Within PBEsol, Sr$_2$CuBi (Fm$\bar{3}$m) is found to have an energy of formation of -0.46 eV per atom. Li$_2$Au$_2$SeS (C2/m) (periodic 2/2 multilayer) was studied in r²SCAN, where its hole mass (harmonic mean over directions) equals 0.442 m_e. PbMgSnSe$_3$ (P3m1) was studied in r²SCAN (remark: doubtful: it includes the strain energy of another functional's geometry), where its energy of formation equals -0.80 eV per atom. Within PBEsol+DMFT, Ti$_2$FeIr (Fm$\bar{3}$m) is found to have a largest lasting moment of a d shell in the paramagnet of 0.873 μB, a largest instantaneous moment of a d shell of 1.867 μB and a mass enhancement of the quasiparticles of 2.023. Co$_2$C (Pnnm) was studied in PBEsol+DMFT, where its calculated band gap equals 0.00 eV. Sn2ZnCdTe4 (P3m1) (1 + 1 superlattice) was studied in GLLB-SC, where its calculated band gap equals 0.42 eV. Within evGW0@r2SCAN, LaYAl$_2$O$_6$ (P4/mmm) (periodic 1/1 multilayer) is found to have a median energy of the optical transitions of 11.08 eV. Within HSE06, V$_2$IrRh (Cmmm) (periodic 2/2 multilayer) is found to have a density of states within about 0.4 eV of the Fermi level of 0.243 states/eV per atom. WMoRh$_2$ (P4/mmm) was studied in PET-OMat-S (machine-learned potential), where its shear modulus (Hill average) equals 140.9 GPa, its Young's modulus (Hill average) equals 360.2 GPa, its elastic constant C11 equals 538.8 GPa, its elastic constant C12 equals 95.34 GPa, its elastic constant C13 equals 179.6 GPa and its elastic constant C33 equals 444.6 GPa. Mn$_2$Rh$_2$Co$_2$AlGa (P$\bar{4}$m2) (periodic 1/1 multilayer) was studied in r²SCAN, where its energy of formation equals -0.52 eV per atom. ZrTiS$_2$ (Pmma) (periodic 1/1 multilayer) was studied in rSCAN, where its calculated band gap equals 0.00 eV. KRbEu2O4 (P2/m) (1 + 1 superlattice) was studied in PBEsol, where its energy of formation equals -2.44 eV per atom. NbRu2Ti (P4/mmm) was studied in PET-OMat-S (machine-learned potential), where its bulk modulus equals 215 GPa. Within HSE06, Sr$_2$CeZrN$_4$ (P2/m) (periodic 1/1 multilayer) is found to have a volume of 15.6 Å³ per atom. Within PET-OMAD-S (machine-learned potential), Y$_2$C$_3$N$_6$ (C2/m) is found to have an energy of formation of -0.88 eV per atom. Within TM, Cu$_6$TiIn (Pmm2) (periodic 1/1 multilayer) is found to have a density of states within about 0.4 eV of the Fermi level of 0.506 states/eV per atom. TaNbMn$_2$Ni$_4$ (P4/mmm) (periodic 1/1 multilayer) was studied in PBEsol, where its net moment equals 0.56 μB per atom. Within PET-OMat-S (machine-learned potential), TiSnS$_4$ (Imma) (periodic 1/1 multilayer) is found to have an energy of formation of -0.77 eV per atom. Pd$_3$AuIn (C2/c) was studied in HSE06, where its volume equals 16.3 Å³ per atom. Within LDA, Sc$_4$ZrTiO$_2$ (P$\bar{6}$m2) (periodic 1/1 multilayer) (remark: doubtful: it includes the strain energy of another functional's geometry) is found to have an energy of formation of -1.70 eV per atom. In experiments on CaSiO3 (Pm-3m), the bulk modulus is 232 GPa (perovskite, X-ray diffraction compression). Within AFQMC, cubic CaSiO$_3$ perovskite is found to have a bulk modulus of 247 GPa. TiRu (P4/nmm) was studied in r²SCAN, where its density equals 8.233 g/cm³, its mean distance to the nearest neighbour equals 2.524 Å, its lattice constant a equals 3.133 Å, its lattice constant c equals 6.121 Å and its mean distance from Ti to its 14 nearest neighbours equals 2.873 Å. CaSeO4 (I41/a) was studied in HSE06, where its volume equals 12.5 Å³ per atom. When AlAs (F-43m) is measured, the volume is 22.67 Å³/atom (diffraction). NiAs-type AlAs (P6$_3$/mmc) was studied in PBEsol, where its volume equals 18.1 Å³ per atom. ZrNiAuAl (P$\bar{3}$m1) was studied in r²SCAN, where its density of states within about 0.4 eV of the Fermi level equals 0.454 states/eV per atom. Ba$_2$BiSbO$_6$ (Cm) (periodic 2/2 multilayer) was studied in MVS, where its mean electron mass equals 0.28 electron masses. Within WC, CuSiAsTe (R3m) is found to have a density of states within about 0.4 eV of the Fermi level of 0.304 states/eV per atom. YCoFeSiGe (Pmn2$_1$) (periodic 2/2 multilayer) was studied in PET-OMat-S (machine-learned potential), where its energy of formation equals -0.66 eV per atom. Within PBEsol, Ag$_2$AlGaO$_4$ (R$\bar{3}$m) (periodic 2/2 multilayer) is found to have an energy of formation of -1.65 eV per atom. Within RPA@r2SCAN, PbFCl-type LaSF is found to have an energy of formation of -3.39 eV per atom. When VRh3 (Pm-3m) is measured, the volume is 13.66 Å³/atom (diffraction). Within r²SCAN, L12 VRh$_3$ is found to have a volume of 13.5 Å³ per atom. Within PBEsol, GaBiAl$_2$O$_6$ (R3) (periodic 2/2 multilayer) is found to have a volume of 10.1 Å³ per atom.